## InBSb2 (C222, #21)
DFT (LDA) results
calculated VBM–CBM gap: 0.0 eV

## TaPdGe (P-62m, #189)
DFT (r2SCAN) results
calculated VBM–CBM gap: 0.0 eV

## Mg3Hf4Zr2N3 (P-1, #2)
DFT (LDA) results
calculated VBM–CBM gap: 0.0 eV

## TaW (Pmm2, #25)
hybrid DFT (HSE06) results
calculated VBM–CBM gap: 0.0 eV

## Sc2HfVO (P4/mmm)
LAK results
remark: not the ground state
calculated VBM–CBM gap: 0.0 eV

## B20 RhGe (P213)
rMS-RPBEl results
calculated VBM–CBM gap: 0.0 eV
measured: band gap 0 eV (metallic, no gap)

## Zr2TaC3 (Immm, #71)
DFT (r2SCAN) results
calculated VBM–CBM gap: 0.0 eV

## CsLiTeBrCl5 (P1)
evGW0@PBEsol results
calculated VBM–CBM gap: 5.1 eV

## Al3PSb2 (P3m1, #156)
hybrid DFT (HSE06) results
calculated VBM–CBM gap: 1.0 eV

## Cs2AgTaSe4 (Fddd), +2% uniaxial strain along [010]
rVV10 results
calculated VBM–CBM gap: 2.1 eV

## SrCaSc2P2O2 (Pm, #6)
r2SCANh results
calculated VBM–CBM gap: 2.4 eV

## ZrSiC2 (P3m1), +2.4% biaxial strain in the (0001) plane
r2SCAN0 results
calculated VBM–CBM gap: 2.4 eV

## ceria (CeO2) (Fm-3m, #225)
r2SCANh results
calculated VBM–CBM gap: 3.1 eV
measured: optical gap 3.25 eV (from O 2p to Ce 4f states, at an unstated temperature, by diffuse reflectance)

## Na2AgCl3 (Immm, #71), (001) in-plane biaxial strain of +2%, no out-of-plane cell relaxation
hybrid DFT (HSE06) results
calculated VBM–CBM gap: 4.0 eV

## In5Cu (P-3m1)
DFT (r2SCAN) results
calculated VBM–CBM gap: 0.0 eV

## Cd4S2SeTe (P-4m2, #115)
hybrid DFT (HSE06) results
calculated VBM–CBM gap: 1.4 eV